SnGeGaSb3Te8 (space group Pm), -1.2% [010] uniaxial strain; PBE+D3(BJ); cell volume per atom: 28.8 Å³ per atom
3C-silicon carbide, ε_biax = +1.5% in the (001) plane; r²SCAN; cell volume per atom: 10.6 Å³ per atom; vs measured: unstrained SiC (F-43m): volume = 10.35 Å³/atom (diffraction)
Fe4O5 (space group Cmcm); GGA-PBE (remark: not the ground state); cell volume per atom: 10.1 Å³ per atom; vs measured: volume = 9.94 Å³/atom (diffraction)
ordered ZnS0.75Te0.25 (space group Cm); GGA-PBEsol; cell volume per atom: 21.3 Å³ per atom
Bi2ScAlO6 (space group P4/mmm), at 10 GPa; PET-OMat-S (machine-learned potential); cell volume per atom: 11.5 Å³ per atom
Bi2Sb2Se3Te3 (space group Pm), ε_biax = -0.5% in the (001) plane; PBE+D3(BJ); cell volume per atom: 30.0 Å³ per atom
Zr2TaNbN4 (space group Pmm2); SevenNet-0 (machine-learned potential); cell volume per atom: 11.5 Å³ per atom
Sc3BAl2N6 (space group Amm2); PET-MAD-S 1.6 (machine-learned potential); cell volume per atom: 11.2 Å³ per atom
Au4InSb (space group R3); PET-OMAD-S (machine-learned potential); cell volume per atom: 19.6 Å³ per atom
AgCuAl4 (space group P4/mmm); PET-OMat-S (machine-learned potential); cell volume per atom: 17.9 Å³ per atom
perovskite-type GdRh3B; MACE-MPA-0 (machine-learned potential); cell volume per atom: 15.0 Å³ per atom; vs measured: volume = 14.64 Å³/atom (diffraction)
Co6PtNi (space group P-6m2), +2% uniaxial strain along [11-20]; PET-OMat-S (machine-learned potential); cell volume per atom: 11.6 Å³ per atom
cubic lead titanate (space group Pm-3m); GGA-PBE; cell volume per atom: 12.4 Å³ per atom; vs measured: PbTiO3 (P4mm): volume = 12.66 Å³/atom (90 K, diffraction)
YTi2Sn2Sb (space group P4mm), at 2 GPa; AM05; cell volume per atom: 23.4 Å³ per atom
Ca2TiMnO6 (space group P4/mmm); PET-OMat-S (machine-learned potential) (remark: not the ground state); cell volume per atom: 11.4 Å³ per atom
gray selenium (Se), at 1 GPa; DFT-LDA; cell volume per atom: 22.5 Å³ per atom; vs measured: Se (P3221) at ambient pressure: volume = 27.10 Å³/atom (diffraction)
rutile-type silica, at 4 GPa; PET-OMat-S (machine-learned potential); cell volume per atom: 7.9 Å³ per atom; vs measured: SiO2 (P42/mnm) at ambient pressure: volume = 7.75 Å³/atom (diffraction)
rocksalt rubidium bromide (space group Fm-3m), at 2 GPa; r²SCAN; cell volume per atom: 37.3 Å³ per atom; vs measured: RbBr (Fm-3m) at ambient pressure: volume = 40.65 Å³/atom (diffraction)
Nb2VRu3Si3 (space group Amm2); GGA-PBEsol; cell volume per atom: 14.1 Å³ per atom
Ti3VSi4 (space group Pm); PET-OMAD-S (machine-learned potential); cell volume per atom: 14.1 Å³ per atom
SnGe (space group F-43m); r2SCAN+rVV10; cell volume per atom: 28.5 Å³ per atom
YLiS2O8 (space group Amm2); MACE-MPA-0 (machine-learned potential); cell volume per atom: 12.1 Å³ per atom
In4AlGaSe3S3 (space group Cm), ε_biax = +1% in the (001) plane; SevenNet-l3i5+D3(BJ) (machine-learned potential) (remark: doubtful: it relaxed to a cell whose proportions differ from the given one's by over 8%); cell volume per atom: 22.9 Å³ per atom
Pb3SnF10 (space group Pmmm); DFT-LDA; cell volume per atom: 13.3 Å³ per atom